DFT results

MoW2N3 (P-62m, hexagonal) by r²SCAN → calculated bandgap energy 0.00 eV
WTiO4 (Imm2), (100) surface, 6.0 Å film by GGA-PBEsol → surface formation energy 0.63 J/m2
NbAlN2 (R-3m, rhombohedral), neutral Nb vacancy, 28-atom cell by DFT-LDA → avg. 1NN radial relaxation around the defect (+ outward, − inward) 0.034 Å, maximum host-atom displacement Δr_max 0.081 Å
BiW3Hf3Sb (R3, rhombohedral) by TPSS → N(E) within ~0.4 eV of EF 0.568 states/eV per atom
epsilon-SnAg3 by GGA-PBE → V/N 19.4 Å^3/atom [measured: volume = 18.49 Å³/atom (diffraction)]
RuHf (Cmmm, orthorhombic), under -2% of biaxial strain in the (110) plane by r²SCAN → N(E) within ~0.4 eV of EF 0.202 states/eV per atom
SnHfS4 (Imma, orthorhombic) by PET-MAD-S 1.6 (machine-learned potential) → Voigt–Reuss–Hill shear modulus 27.60 GPa, Young's modulus (Voigt–Reuss–Hill average) 68.59 GPa
Mg8S7Se (P3m1) by HSE → calculated largest Eg near the Fermi energy 3.614 eV, calculated E_LUMO − E_HOMO 3.614 eV
CdAs (Pbca), (010) surface, 7.8 Å film by HSE06@PBE → calculated minimum direct band gap 1.264 eV
SnGeSeTe (R3m, rhombohedral), Sb dopant on a Te site, 1 in 7 by r²SCAN (remark: doubtful: it includes the strain energy of another functional's geometry) → substitution energy E_sub 0.89 eV
cesium lithium chromate(110) (F-43m, cubic), 11.6 Å film by GGA-PBE (remark: doubtful) → surface formation energy 0.24 J/m2
Sc3BiSe2Te3S, neutral Te vacancy (next to 3 Sc) in a sheet, 20-atom cell by GGA-PBE (remark: doubtful) → WF 4.57 eV
PbSn2Ge3Si4 (Pm, monoclinic) by GGA-PBEsol (remark: doubtful: it includes the strain energy of another functional's geometry) → ΔHf 0.18 eV atom⁻¹
ZnHgS2(11-20) (P3m1, trigonal), 7.9 Å film by PBEsol+D3(BJ) → EA 4.37 eV
BiGaNi2(100) (Pmn21, orthorhombic), 6.1 Å film by SevenNet-0 (machine-learned potential) → surface formation energy 0.94 J/m2
Ti2MoWH2 (Cm), neutral W-on-Mo antisite, 24-atom cell by GGA-PBEsol → N(E) within ~0.4 eV of EF 0.611 states/eV per atom
antifluorite lithium telluride, As dopant on a Te site, 12.5% As by GGA-PBEsol (remark: doubtful: the moment doesn't fit the electron count, so bands are partly filled on this k-mesh) → M_tot per cell 0.777 μB, maximum spin magnetic moment on a single atom 0.182 μB
MnSe (R-3m), neutral Mn vacancy, 28-atom cell by GGA-PBE → avg. 1NN radial relaxation around the defect (+ outward, − inward) 0.099 Å, maximum host-atom displacement Δr_max 0.114 Å
Nb2TaN3 (Amm2, orthorhombic) by GGA-PBE → cell length a 2.888 Å, cell parameter along the b axis 2.958 Å, length of lattice vector c 15.37 Å
ReMnSb8 (P1, triclinic) by GGA-PBEsol → magnetic moment 0.16 μB per atom
ZnSiPAs (Cc) by GGA-PBEsol → calculated largest Eg near the Fermi energy 1.026 eV, calculated E_LUMO − E_HOMO 1.026 eV
Co8NbTa2Ti (P3m1, trigonal), Al dopant on a Co site (site 1 of 4), 12.5% Al by GGA-PBEsol → cell length a 4.755 Å, length of lattice vector c 7.588 Å, avg. dopant–NN distance (6 neighbors) 2.371 Å, relative change in volume per atom 2.603 %
NiPtRu2(11-20) (P3m1, trigonal), 6.7 Å film by DFT-LDA → WF 4.76 eV
Sn2ZrHfO8 (P-1, triclinic) by SevenNet-l3i5 (machine-learned potential) → V/N 12.8 Å^3/atom